Computed values

Formula & Symmetry & Case & Functional & Volume [Å³/atom] & measured \\
\hline
B2 ruthenium aluminide & Pm$\bar{3}$m & (110) plane strained biaxially by -1.5% & r²SCAN & 13 & unstrained RuAl (Pm-3m): volume = 13.39 Å³/atom (diffraction) \\
LaBiO2Se & P21/m & -3% uniaxial strain along [001] & MACE-MPA-0 (machine-learned potential) & 21 & - \\
orthorhombic Al2 Ga2 P1 Sb3 & Cmm2 & - & PBEsol & 26 & - \\
orthorhombic O1 P1 Sc1 Sr1 & Pmc2$_1$ & - & MACE-MPA-0+D3(BJ) (machine-learned potential) & 23 & - \\
rhombohedral Cl1 Cs1 F6 & R$\bar{3}$m & [11$\bar{2}$0] axis strained uniaxially by -2% & HSE06 & 19 & - \\
Cd3Zn3S2Se4 & P3m1 & -0.8% uniaxial strain along [1-100] & PBEsol & 24 & - \\
orthorhombic Al2 As1 P1 & Pmc2$_1$ & external pressure of 6 GPa & GFN1-xTB (tight binding) & 20 & - \\
ZrWAg & P4/nmm & - & PBEsol & 18 & - \\